* SnGeO4 (Cmmm), +0.5% uniaxial strain along [100]: PBE lowest q = 0 optical phonon frequency ν_opt (minus sign if imaginary) 122.5 cm⁻¹
* CoFeMnNi (P3m1, No. 156), constrained to the MnFePdNi lattice: PBEsol (remark: doubtful) ħω_p,c 3.929 eV, mean ρ0 × λ over crystal directions 6.309 10⁻¹⁶ Ω m², ab-plane ρ × λ 6.039 10⁻¹⁶ Ω m², ρ × λ parallel to the c axis 6.929 10⁻¹⁶ Ω m²
* Al₂GaN₄Y (P3m1, No. 156), -3% axial strain in the [0001] direction: HSEsol theoretical Eg (direct) 3.605 eV
* ordered Hf₀.₇₅Zr₀.₂₅SSe (P3m1, No. 156), (0001) plane strained biaxially by +2.4%: PBE+D3(BJ) harmonic average of the effective mass of holes over crystal directions 0.588 m_0, E_strain 11.73 meV per atom, mean biaxial stress (tension positive) 3.352 GPa
* ReO3-type tungstic oxide, under biaxial strain of +1.6% in the (110) plane, other dimensions fixed: LDA (remark: doubtful) shortest W nearest-neighbour distance 1.897 Å, maximum first-shell W–neighbour separation r_max 1.912 Å
* CaBaH4 (P-6m2): LDA (remark: doubtful: the gap is so narrow that the bands may be inverted) average electron effective mass 0.43 m_0
* CaGeHNi (P4/nmm, No. 129), (100) plane strained biaxially by +1%: PBEsol mean atomic volume 15.0 A^3/atom [expt.: unstrained CaGeHNi (P4/nmm): volume 15.52 Å³/atom (diffraction)]
* AuCu₃Sn₄ (C2, No. 5), (001) plane strained biaxially by +1%: LDA mean atomic volume 19.0 A^3/atom
* PbPtBr6 (R-3m): HSE06@PBE theoretical Eg (direct) 2.074 eV
* carborundum (P6₃/mmc, No. 194): r2SCAN mean atomic volume 8.3 A^3/atom [expt.: SiC (R3m): volume 10.33 Å³/atom (diffraction)]
* GeSSe, sheet: PBE ΔEf -0.16 eV per atom
* CuSn₄ (Ccce, No. 68): SCAN mean atomic volume 23.8 A^3/atom
* CdBeTiPb2 (P4/nmm): PBE ρ 7.939 g/cc, mean NN distance 2.708 Å, unit cell dimension a 4.517 Å, lattice constant c 11.97 Å, average nearest-neighbor distance at the 16-coordinate Cd site 3.660 Å
* gallium(III) phosphide (P6₃/mmc, No. 194): GFN1-xTB (tight binding) (remark: doubtful: it relaxed to a cell whose proportions differ from the given one's by over 8%) mean atomic volume 30.7 A^3/atom [expt.: GaP (F-43m): volume 20.24 Å³/atom (diffraction)]
* GaAlO3 (Pm-3m): PBE DOS within ~0.2 eV of EF 0.419 states/eV per atom
* fluorite-type strontium difluoride, (110) plane strained biaxially by +2%: rSCAN E_strain 4.157 meV per atom, mean biaxial stress (tension positive) 2.448 GPa
* ordered Hf₀.₅Zr₀.₅N (P-6m2, No. 187), constrained to the HfTiN₂ lattice: PBEsol electronic density of states at the Fermi level N(EF) 0.239 states/eV per atom
* Ge3As4 (Fd-3m): PBEsol (remark: doubtful: it includes the strain energy of another functional's geometry) ΔEf 0.24 eV per atom
* KLaZr2O6 (Imm2): PBE average electron effective mass 1.07 m_0
* stibiocolumbite (NbO₄Sb), (001) plane strained biaxially by +0.5%: r2SCAN maximum first-shell Sb–neighbour separation r_max 2.568 Å
* Hf₃N₆TaTi₂ (C2/m, No. 12), (001) plane strained biaxially by -3%: PBEsol DOS within ~0.4 eV of EF 0.377 states/eV per atom, E_strain 39.25 meV per atom, mean biaxial stress (tension positive) -20.25 GPa
* TaNbN2 (Imm2): PBEsol harmonic average of the effective mass of holes over crystal directions 0.160 m_0, GH 259.8 GPa, aggregate Young's modulus Y (VRH) 625.1 GPa, Poisson's ratio νH in the Hill approximation 0.203, isotropic aggregate VP 7.698 km/s
* GeO₇Sc₂Si (Cm, No. 8): PBEsol average nearest-neighbor distance at the 6-coordinate Sc site 2.117 Å
* ordered MoS₀.₅Te₁.₅ (Imm2, No. 44), (010) plane strained biaxially by -0.5%: rev-vdW-DF2 harmonic average of the effective mass of holes over crystal directions 0.905 m_0, E_strain 0.717 meV per atom, mean biaxial stress (tension positive) -0.870 GPa
* ZrSnS3Se (P3m1), -3.6% biaxial strain in the (0001) plane: HSE06 (remark: doubtful: the step to a band edge, which was taken from another method's bands, may not hold here) theoretical bandgap energy 0.58 eV
* Lu₆Ni₈Zn₁₅ (Fm-3m, No. 225): PBE ΔEf -0.35 eV per atom
* AlN₂Y (R-3m, No. 166): PBE theoretical Eg (direct) 2.133 eV
* B1 lead(II) selenide, under an applied pressure of 4 GPa: GW (G0W0 from PBE) theoretical Eg (direct) 0.487 eV [expt.: PbSe (rocksalt, Fm-3m) at ambient pressure: smallest direct gap 0.29 eV (300 K)]
* vanadium(III) oxide bromide, 2D sheet: HSE06 (remark: doubtful: this k-mesh is coarse for a metal) ionization potential (IP) 6.92 eV
* Al₃N₂P (Cmc2₁, No. 36), -1.5% axial strain in the [001] direction: CHGNet 0.3.0 (machine-learned potential) mean atomic volume 13.2 A^3/atom
* TiTa (Cmmm), -0.8% uniaxial strain along [100]: PBEsol mean atomic volume 17.0 A^3/atom
* Ag₉BiInSn (P3m1, No. 156): PBE theoretical bandgap energy 0.00 eV